First-principles data

TiCoCuAl (space group Pmmm) by revPBE → N(E) within ~0.2 eV of EF 0.815 states/eV per atom, Fermi velocity averaged over the Fermi surface 3.158 10⁵ m/s
cesium rubidium iodide (Cs2RbI3) (space group I4/mmm), -1.5% [001] uniaxial strain by GGA-PBE → strain energy 0.899 meV/atom, uniaxial stress σ (positive in tension) -0.325 GPa
Sr2MnAs2O9 (space group C2/c) by PBE+U → a 7.569 angstrom, b 16.39 angstrom, length of lattice vector c 6.967 angstrom, β (conventional cell) 120.7 deg
CoMnCSe (space group Pmn21) by optB86b-vdW → N(E) within ~0.2 eV of EF 0.480 states/eV per atom, spin polarization near the Fermi level 25.58 %, largest local magnetic moment (spin contribution) 1.998 μ_B
In5PAs4 (space group I-4), (001) in-plane biaxial strain of -2% by GGA-PBEsol → a 9.365 angstrom, length of lattice vector c 6.179 angstrom, ρ 5.544 g/cm3, average distance from each atom to its closest neighbor 2.579 angstrom, d_min(As–first shell) 2.616 angstrom, maximum first-shell As–neighbour separation r_max 2.621 angstrom
L12 Fe3Ga (space group Pm-3m) by GGA-PBEsol → Fermi velocity averaged over the Fermi surface 2.715 10⁵ m/s, largest local magnetic moment (spin contribution) 2.309 μ_B, directionally averaged bare plasma frequency 3.318 eV, direction-averaged ρλ 17.36 10⁻¹⁶ Ω m² [expt.: Fe3Ga (Fm-3m): ordered moment 1.5 μB (for Fe, 298 K, site A)]
SnSi5Ge6 (space group C2), +3% [010] uniaxial strain by GGA-PBEsol → a 12.51 angstrom, b 5.812 angstrom, length of lattice vector c 7.917 angstrom, ρ 4.226 g/cm3, average distance from each atom to its closest neighbor 2.430 angstrom, d_min(Sn–first shell) 2.600 angstrom
strontium nickel germanide (SrNi2Ge2) (space group I4/mmm), constrained to the LaNi2Ge2 lattice by vdW-DF-cx → calculated electronic band gap 0.00 eV [expt.: unstrained SrNi2Ge2 (ThCr2Si2 type, I4/mmm): band gap 0 eV (a metal, no gap)]
barium lithium tin selenide (BaLi2SnSe4) (space group I-42m) by LAK → calculated electronic band gap 2.28 eV [expt.: band gap 2.18 eV (tetragonal)]
epsilon-iron monosilicide, -1.5% [111] uniaxial strain by GGA-PBEsol → V/N 10.6 Å³/atom
layered LiCoO2 (space group R-3m) by GGA-PBEsol → V/N 8.0 Å³/atom [expt.: volume 8.04 Å³/atom (298 K, diffraction)]
Ag3Ni3In2Sb2 (space group Pmm2) by LAK → calculated electronic band gap 0.00 eV
WHfSTe3, nanosheet, constrained to the WMoSTe3 lattice by GGA-PBEsol → average distance from each atom to its closest neighbor 2.584 angstrom, thickness t measured between outermost atomic centres 3.963 angstrom, Hf-site bond length averaged over the 6 nearest neighbours 2.723 angstrom
hafnium zirconium titanium oxide (Hf2ZrTiO8) (space group P2), +2% biaxial (001) strain at constant perpendicular cell length by GGA-PBEsol (remark: doubtful) → strain energy 14.16 meV/atom
W2STe3 (space group P-3m1) by rev-vdW-DF2 → ρ 9.256 g/cm3, average distance from each atom to its closest neighbor 2.638 angstrom, a 3.438 angstrom, length of lattice vector c 27.42 angstrom, W-site bond length averaged over the 6 nearest neighbours 2.661 angstrom
Co3NiSn2 (space group Amm2) by GGA-PBEsol → V/N 13.3 Å³/atom